Calculated properties

We ran BLYP on Co₂RbP₂ [I4/mmm] and found that its average volume per atom is 20 Å^3/atom.

When Al2BPAs2 [P3m1] is calculated with PBEsol, the elastic tensor component C13 is 47.93 GPa, the elastic tensor component C33 is 210.2 GPa, the elastic tensor component C44 is 39.92 GPa, the Poisson's ratio νH in the Hill approximation is 0.273, the empirical-model Hv is 6.887 GPa and the vL (polycrystal) is 6.395 km s⁻¹.

When AlGaZnS₂O₂ [C2] is calculated with PBEsol, the vL (polycrystal) is 5.472 km s⁻¹, the transverse sound velocity vt of the polycrystalline aggregate is 2.979 km s⁻¹ and the Debye temperature (elastic) is 390.8 K.

When InGa2 [Fd-3m] (on the lattice of MgGa2) is calculated with HSE06, the calculated E_gap is 0.0 eV.

We ran SevenNet-l3i5 (machine-learned potential) on MoFe2ScN [P4/mmm] (on the lattice of MoFe2GaN) (remark: without LO-TO splitting) and found that its highest optical phonon frequency at Γ is 656 cm^-1.

When TaP [Cmcm] is calculated with OFR2, the average volume per atom is 15 Å^3/atom.

When Cu3Au-type Ir₃Hf is calculated with r2SCAN, the lattice constant a is 3.942 Å, the density is 20.47 g/cm^3 and the ⟨dNN⟩ is 2.787 Å. As measured, it has a = 3.935 Å (diffraction).

When ZnPb₃S₂Se₂ [R3m] (in the unit cell of Pb₃CdS₂Se₂) is calculated with HSE06, the ⟨dNN⟩ is 2.803 Å and the average of the 6 shortest interatomic distances from the Zn site is 2.802 Å.